Simulation summary

LiPdCu in Imma was studied in DFT-PBEsol, where its ΘD (elastic) equals 368.0 K. HfGeO4 in Cmmm was studied in DFT-PBE, where its ΘD (elastic) equals 558.0 K. Within PET-MAD-S 1.6 (machine-learned potential), yttrium mononitride in P63/mmc (initially NiAs-type) is found to have a ΘD (elastic) of 530.2 K. Within PET-MAD-S 1.6 (machine-learned potential), InAl5Sb6 in Pmm2 is found to have a ΘD (elastic) of 251.8 K. Within DFT-PBEsol, bcc iron is found to have a ΘD (elastic) of 516.7 K. Measurements on it find a Debye temperature of 453 K (calorimetric, heat capacity Debye fit). Th2PO2I in P4mm was studied in DFT-PBEsol, where its ΘD (elastic) equals 264.8 K. YAlN2 in P3m1 was studied in DFT-PBEsol, where its ΘD (elastic) equals 439.3 K. LiBr in F-43m was studied in PET-OMAD-S+D3(BJ) (machine-learned potential), where its ΘD (elastic) equals 161.6 K. In the lab, LiBr (NaCl type, Fm-3m) shows a Debye temperature of 267 K (298 K, diffraction, X-ray Debye-Waller factors). Within DFT-PBE, MnNi2 in P-3m1 is found to have a ΘD (elastic) of 519.9 K. ordered ZnSe0.75Te0.25 in P3m1 was studied in DFT (LDA), where its ΘD (elastic) equals 265.4 K. Si3Ge8C in Pm was studied in GFN1-xTB (tight binding), where its ΘD (elastic) equals 327.4 K. CSi7 in Pm was studied in PET-OMAD-S (machine-learned potential), where its ΘD (elastic) equals 621.5 K. Within r²SCAN+rVV10, RuP2 in Pnnm (on the lattice of RuAs2) is found to have a ΘD (elastic) of 576.8 K. Within DFT-PBEsol, hcp Hf in P63/mmc is found to have a ΘD (elastic) of 242.0 K. In the lab, it shows a Debye temperature of 252 K (hex). Within DFT-PBE, zinc silicon phosphide in I-42d (constrained to the ZnGeP2 lattice) is found to have a ΘD (elastic) of 482.2 K. Experiment gives unstrained ZnSiP2 (chalcopyrite, I-42d) a Debye temperature of 445 K (calorimetric, 0 K value, low-temperature specific heat). Within DFT (r2SCAN), RbMgBi in P4/nmm (constrained to the KMgBi lattice) is found to have a ΘD (elastic) of 162.8 K. BC8 silicon was studied in WC (remark: doubtful), where its ΘD (elastic) equals 614.9 K. As measured, it has a Debye temperature of 517 K (polycrystal, calorimetric, low-temperature heat capacity). Within DFT-PBEsol, lithium indium sulfide in P3m1 is found to have a ΘD (elastic) of 241.7 K. Within DFT-PBE, Pt2LiZn in P4/mmm is found to have a ΘD (elastic) of 274.7 K. Within rigid-ion Morse (force field), NiZnO2 in Cm (remark: not the ground state) is found to have a ΘD (elastic) of 376.6 K. Within DFT-PBE, YLuF6 in P2/m is found to have a ΘD (elastic) of 367.4 K. ScCu2InO4 in P2/m was studied in DFT-PBE, where its ΘD (elastic) equals 377.5 K. ordered Cd0.8Hg0.2Se in P63mc was studied in MACE-MPA-0+D3(BJ) (machine-learned potential), where its ΘD (elastic) equals 149.9 K. CdZn3S3Se in P3m1 was studied in DFT-PBEsol, where its ΘD (elastic) equals 283.7 K.